We ran GGA-PBEsol on AuNiSe2 [Amm2] and found that its unit-cell parameter a is 17.12 Å, its b-axis length is 3.907 Å, its cell parameter along the c axis is 7.422 Å, its mass density is 8.300 g/cm³, its average nearest-neighbour interatomic distance is 2.387 Å and its shortest Se nearest-neighbour distance is 2.305 Å.

When IrNiSi [F-43m] is calculated with PET-OMat-S (machine-learned potential), the V/N is 14.3 A^3/atom.

We ran HSE06@PBE on Cs2AgYCl6 [Fm-3m] (+1.5% uniaxial strain along [001]) and found that its calculated band gap is 5.38 eV.

We ran LDA on ordered HgS0.4Se0.4Te0.2 [Imm2] (at the lattice parameters of Cd5S2Se2Te) and found that its calculated band gap is 0.00 eV.

As measured, Se (P3121) has a band gap of 1.74 eV (hexagonal, 300 K, direct). When Se [P3121] is calculated with PBE+D3(BJ), the calculated band gap is 0.45 eV.

Measurements on Sb2Te3 (R-3m) find a volume of 31.97 Å³/atom (302 K, diffraction). When Sb2Te3 [R-3m] is calculated with PBEsol+D3(BJ), the V/N is 30.6 A^3/atom.

We ran SevenNet-0 (machine-learned potential) on Al7PAs6 [R3m] and found that its bulk modulus B0 is 72 GPa.

Experimentally, RuO2 (P42/mnm) has a volume of 10.46 Å³/atom (diffraction). When RuO2 [I41/amd] is calculated with GGA-PBEsol, the V/N is 11.8 A^3/atom.

We ran GGA-PBE on B2 AgZn and found that its bulk modulus B0 is 89 GPa.

When ordered ZnS0.6Se0.4 [R3m] (at p = 3 GPa) is calculated with GGA-PBEsol, the lowest optical phonon frequency at Γ (imaginary shown as negative) is 38.50 1/cm and the mean high-frequency relative permittivity is 6.538.

Experimentally, CuBr (F-43m) has a C11 of 43.5 GPa, a C12 of 34.9 GPa and a C44 of 14.7 GPa. We ran SevenNet-0 (machine-learned potential) on gamma-CuBr and found that its G_VRH is 8.13 GPa, its polycrystalline Young's modulus (Hill) is 23.22 GPa, its C11 is 57.08 GPa, its C12 is 50.98 GPa, its C44 is 15.30 GPa and its Poisson's ratio from the Hill-averaged bulk and shear moduli is 0.427.

When InBNP [P-6m2] is calculated with rev-vdW-DF2, the mass density is 4.018 g/cm³, the average nearest-neighbour interatomic distance is 2.322 Å, the unit-cell parameter a is 4.022 Å, the cell parameter along the c axis is 5.034 Å and the mean In-site bond distance (CN = 3) is 2.322 Å.